Task: estimate the HSE06 result for zinc-blende CdTe (F-43m) (+2.4% uniaxial strain along [111]).
Answer: computed band gap 1.2 eV
In the lab, unstrained CdTe (sphalerite, F-43m) shows a band gap of 1.5 eV (at Γ).

Task: estimate the rev-vdW-DF2 result for trigonal ScGe₂SbTe₅ (P3m1, trigonal) (+1.5% [112̄0]/[0001] shear strain).
Answer: mean distance to the closest neighbouring atom 2.925 Å, shortest bond length from Ge to its first coordination sphere 2.902 Å and distance from Ge to its farthest first-shell neighbor 3.113 Å

Q: What does PBEsol give for orthorhombic YSc₃InN₅ (Imm2, orthorhombic)?
A: The cell volume per atom is 12 Å³/atom.

Q: What does LDA give for tetragonal Cu₂NI (I4̄m2, tetragonal) (at p = 2 GPa)?
A: The computed band gap is 0.0 eV.

Task: estimate the PBE result for Pb2WMoO8 (I-4).
Answer: E_form -1.9 eV/atom

Task: estimate the vdW-DF2 result for tetragonal Ba₃ZrSn₂O₉ (P4/mmm, tetragonal) (remark: doubtful: it includes the strain energy of another functional's geometry).
Answer: E_form -2.8 eV/atom

Task: estimate the PBE result for ScSn3Si4 (Pm-3m) (-1.5% biaxial strain in the (001) plane).
Answer: ρ 4.896 g cm⁻³, mean distance to the closest neighbouring atom 2.773 Å, shortest bond length from Sc to its first coordination sphere 2.773 Å, distance from Sc to its farthest first-shell neighbor 2.831 Å and strain along the (001) plane normal 0.576 %

Q: What does Tersoff (force field) give for hexagonal ordered Ge₀.₇₅Si₀.₂₅ (P6₃mc, hexagonal) (+1.5% [0001]/[11̄00] shear strain) (remark: without LO-TO splitting)?
A: The maximum zone-center phonon frequency (no LO-TO splitting) is 430 cm-1.

Q: What does PBE give for orthorhombic W₃Cr₂Si₃ (Cmcm, orthorhombic)?
A: The maximum spin magnetic moment on a single atom is 0.000 Bohr magnetons.

Q: What does HSE06 give for GaP (gallium monophosphide) (in the InP lattice)?
A: The computed direct band gap is 0.303 eV.
Experimentally, unstrained GaP (phase not stated) has a smallest direct gap of 2.77 eV (4 K).

Q: What does HSE06 give for a two-dimensional (2D) nanosheet of HfSnSeS₃ (uniaxial strain εyy = -1.6%, y in-plane and ⊥ shortest lattice vector)?
A: The IP is 7.0 eV.

Task: estimate the LDA result for rhombohedral RuPdSi₄ (R3̄m, rhombohedral) (remark: doubtful: it includes the strain energy of another functional's geometry).
Answer: E_form -0.3 eV/atom

Task: estimate the SCAN result for hexagonal SbVSe₄ (P6̄m2, hexagonal) (spin-polarized, FM) (remark: doubtful: it includes the strain energy of another functional's geometry).
Answer: E_form -0.3 eV/atom

Task: estimate the PBEsol result for orthorhombic MnFeNi₂ (Pmmm, orthorhombic) ((100)-plane biaxial strain: +2%).
Answer: magnetic moment per atom 1.9 Bohr magnetons per atom

Q: What does PBE give for monoclinic ScLuTa₂O₈ (P2, monoclinic) (+3% uniaxial strain parallel to [001])?
A: The computed direct band gap is 3.967 eV.

Task: estimate the LDA result for hexagonal GaS (gallium monosulfide) (P6₃/mmc, hexagonal).
Answer: cell volume per atom 17 Å³/atom

Q: What does PBE give for NbP (Fm-3m)?
A: The electronic DOS in a window of about ±0.2 eV centered on the Fermi energy is 0.735 states/eV per atom.

Task: estimate the PET-MAD-S 1.6 (machine-learned potential) result for Sr3PbF8 (Cmmm).
Answer: lowest ω_opt(Γ) (< 0 if imaginary) 63.16 cm-1

Task: estimate the WC result for NaTl-type LiZn (Fd-3m).
Answer: electronic DOS in a window of about ±0.2 eV centered on the Fermi energy 0.304 states/eV per atom and mean Fermi velocity ⟨vF⟩ 10.18 10⁵ m/s

Task: estimate the SevenNet-l3i5 (machine-learned potential) result for tetragonal HfZrTiN₃ (I4mm, tetragonal).
Answer: C44 99.67 GPa, Hill-averaged Poisson ratio 0.289, isotropic aggregate VP 6.872 km/s, isotropic aggregate VS 3.744 km/s and Debye temperature from elastic constants 553.8 K

Task: estimate the PBEsol result for SnSiO4 (Cmmm) (+2% biaxial strain in the (001) plane, other dimensions held).
Answer: mean distance to the closest neighbouring atom 1.865 Å, shortest bond length from Si to its first coordination sphere 1.802 Å and distance from Si to its farthest first-shell neighbor 1.874 Å

Q: What does r2SCAN+rVV10 give for hexagonal ordered W₀.₅Mo₀.₅Te₂ (P6̄m2, hexagonal) (remark: doubtful)?
A: The orientationally averaged effective hole mass (harmonic average) is 1.282 m0.

Q: What does PBEsol+D3(BJ) give for zinc-blende cadmium(II) selenide (F4̄3m, cubic) (at p = 6 GPa)?
A: The cell volume per atom is 25 Å³/atom.
Experiment gives CdSe (P63mc) at ambient pressure a volume of 28.05 Å³/atom (diffraction).

Q: What does r²SCAN give for rhombohedral ordered Hf₀.₅Zr₀.₅O₂ (R3̄m, rhombohedral) (remark: doubtful: it includes the strain energy of another functional's geometry)?
A: The E_form is -3.8 eV/atom.

Q: What does PET-OMat-S (machine-learned potential) give for cubic Pb₂TiBiO₆ (Fm3̄m, cubic) (at p = 4 GPa)?
A: The cell volume per atom is 14 Å³/atom.

Q: What does PBEsol give for ZnO (zinc monoxide)?
A: The lowest ω_opt(Γ) (< 0 if imaginary) is 94.79 cm-1.

Q: What does PBEsol give for L12 AuAg₃?
A: The E_form is 0.0 eV/atom.

Q: What does PBEsol give for orthorhombic ReAg (Cmmm, orthorhombic) (remark: doubtful: it includes the strain energy of another functional's geometry)?
A: The E_form is 0.7 eV/atom.

Q: What does PBE+D3(BJ) give for demicheleite-(I) (bismuth thioiodide) (remark: without LO-TO splitting)?
A: The maximum zone-center phonon frequency (no LO-TO splitting) is 281 cm-1.
Experimentally, BiSI (Pnma) has a highest zone-centre phonon of 284 cm⁻¹ (film, Raman).

Task: estimate the PET-OMat-S (machine-learned potential) result for cubic Au₃Li (Pm3̄m, cubic).
Answer: lowest ω_opt(Γ) (< 0 if imaginary) 80.98 cm-1

Q: What does revPBE give for trigonal Cd₅HgS₃Se₃ (P3m1, trigonal)?
A: The computed band gap is 0.4 eV.

Task: estimate the PBEsol result for trigonal Pb₃Si₃C₄Ge₂ (P3m1, trigonal) (at p = 20 GPa).
Answer: electronic DOS in a window of about ±0.4 eV centered on the Fermi energy 0.166 states/eV per atom